DFT results

RhV2S4 [C2/m] by DFT-r2SCAN -> bulk modulus 95 GPa
Mg2TiO4 [C2/m] by DFT-r2SCAN -> bulk modulus 147 GPa [measured: Mg2TiO4 (cubic inverse spinel, Fd-3m): bulk modulus = 148 GPa (powder, 300 K, high-pressure XRD)]
Zn<sub>3</sub>GaAlO<sub>6</sub> (zinc gallium aluminum oxide) [No. 160] by DFT-r2SCAN -> bulk modulus 181 GPa
AuSb [Fm-3m] by DFT-r2SCAN -> bulk modulus 94 GPa
Mn2TiO4 [P4322] by DFT-r2SCAN -> bulk modulus 157 GPa
NbO(AsO<sub>4</sub>) [No. 85] by DFT-r2SCAN -> bulk modulus 59 GPa
Zr-Co-Ni compound Zr<sub>5</sub>Co<sub>4</sub>Ni [No. 123] by DFT-r2SCAN -> bulk modulus 135 GPa
CuGa<sub>5</sub>Te<sub>8</sub> (copper gallium telluride) [No. 111] by r²SCAN+rVV10 -> bulk modulus 39 GPa
Ti-Pt-Zn compound Ti<sub>3</sub>Pt<sub>2</sub>Zn [No. 51] by DFT-r2SCAN -> bulk modulus 171 GPa
Y<sub>3</sub>InS<sub>6</sub> (yttrium indium sulfide) [No. 36] by DFT-r2SCAN -> bulk modulus 67 GPa
CoHf<sub>6</sub>N<sub>4</sub> (cobalt hafnium nitride) [No. 63] by DFT-r2SCAN -> bulk modulus 221 GPa
Zr<sub>4</sub>MoN<sub>4</sub> (zirconium molybdenum nitride) [No. 87] by DFT-r2SCAN -> bulk modulus 239 GPa
orthorhombic PdSe2 [Pbca] by r²SCAN+rVV10 -> bulk modulus 46 GPa
Zr<sub>8</sub>O<sub>2</sub>N<sub>3</sub> [No. 12] by DFT-r2SCAN -> bulk modulus 186 GPa
Pd<sub>3</sub>Se<sub>2</sub> (palladium selenide) [No. 155] by DFT-r2SCAN -> bulk modulus 98 GPa
Dy2V2O7 [Fd-3m] by DFT-r2SCAN -> bulk modulus 216 GPa
Y-Cu-Cd compound Y<sub>4</sub>Cu<sub>2</sub>Cd<sub>3</sub> [No. 10] by DFT-r2SCAN -> bulk modulus 62 GPa
Fe-Rh-Ga compound FeRh<sub>5</sub>Ga<sub>4</sub> [No. 166] by DFT-r2SCAN -> bulk modulus 215 GPa
AgCd2BS4 [Pmn21] by DFT-r2SCAN -> bulk modulus 70 GPa
Ba<sub>2</sub>InSbO<sub>6</sub> [No. 225] by r²SCAN+rVV10 -> bulk modulus 155 GPa
MgGaON [No. 29] by DFT-r2SCAN -> bulk modulus 154 GPa
YRhGe2 [Immm] by DFT-r2SCAN -> bulk modulus 122 GPa
GeSiSe<sub>3</sub> [No. 12] by r²SCAN+rVV10 -> bulk modulus 25 GPa
Sc8CoCu2 [C2/m] by DFT-r2SCAN -> bulk modulus 71 GPa